Q: What does DFT-r2SCAN give for trigonal Al4As3Sb (space group P3m1)?
A: The frequency of the lowest Γ-point optical mode (negative values denote imaginary frequencies) is 50.49 cm-1, the average lattice thermal conductivity at 300 K is 44.69 W m⁻¹ K⁻¹, the phonon thermal conductivity perpendicular to the c-axis at 300 K is 51.89 W m⁻¹ K⁻¹ and the isotopically pure lattice thermal conductivity κ_pure at 300 K, averaged over x, y and z is 45.24 W m⁻¹ K⁻¹.

Q: What does mTASK give for tetragonal Na3VO8 (space group I-42m) (remark: doubtful)?
A: The electron effective mass is 4.85 m_0.

Task: estimate the DFT-HSE06 result for RaNiBr6 (space group R-3m).
Answer: K0 13 GPa

Task: estimate the optB88-vdW result for rhombohedral Sn2Si3C4Ge (space group R3m) (at 6 GPa).
Answer: density of electronic states g(E) within roughly 0.2 eV on either side of the Fermi level 0.123 states/eV per atom

Task: estimate the DFT-PBEsol result for trigonal CaMn2P2 (space group P-3m1) (-0.75% uniaxial strain along [0001]).
Answer: net magnetic moment μ 0.66 μB per atom

Task: estimate the optB88-vdW result for tetragonal Sc3NiZn2 (space group P4/mmm).
Answer: atomic volume 17.5 Å³ per atom

As measured, WSSe (P3m1) has a highest zone-centre phonon of 422 cm⁻¹ (film, 1 layer, 10 K, Raman).
Task: estimate the GFN1-xTB (tight binding) result for trigonal WSSe (space group P3m1) (remark: doubtful: it relaxed to a cell whose proportions differ from the given one's by over 8%; without LO-TO splitting).
Answer: highest optical phonon frequency at Γ 442 cm-1

Q: What does MS-PBEl give for hexagonal Zr5TiN6 (space group P-6m2)?
A: The formation energy is -1.61 eV per atom.

Q: What does PET-OMAD-S (machine-learned potential) give for tetragonal TaIrRhAl (space group I-4m2)?
A: The formation energy is -0.75 eV per atom.

Q: What does DFT-PBEsol give for tetragonal IrCo2Al3 (space group P4/mmm)?
A: The atomic volume is 12.0 Å³ per atom.

Task: estimate the DFT-PBEsol result for SnHg4Se2Te3 (space group R3m) (on the lattice of SnPb4Se2Te3) (remark: without LO-TO splitting).
Answer: highest optical phonon frequency at Γ 150 cm-1

Q: What does DFT-r2SCAN give for rhombohedral Sn2SeTe (space group R-3m)?
A: The calculated band gap is 0.00 eV.

Q: What does optB88-vdW give for tetragonal SrHfO3 (space group I4/mcm) (+1.5% biaxial strain in the (110) plane, other dimensions held)?
A: The total energy per atom referenced to zero strain is 7.792 meV per atom and the avg. in-plane stress (+ = tension) is 5.848 GPa.

Q: What does DFT-PBEsol give for tetragonal RbMgTlF4 (space group I4mm)?
A: The frequency of the lowest Γ-point optical mode (negative values denote imaginary frequencies) is 49.68 cm-1, the average electronic part of the relative permittivity is 2.784, the long-wavelength refractive index n∞ averaged over polarisation directions is 1.669 and the refractive index difference ne − no is -0.060.

Task: estimate the HSE12s result for cubic MgTiPtZn (space group F-43m).
Answer: frequency of the lowest Γ-point optical mode (negative values denote imaginary frequencies) 98.46 cm-1

Task: estimate the OFR2 result for orthorhombic CdBeSSe (space group Pmn21).
Answer: calculated band gap 2.13 eV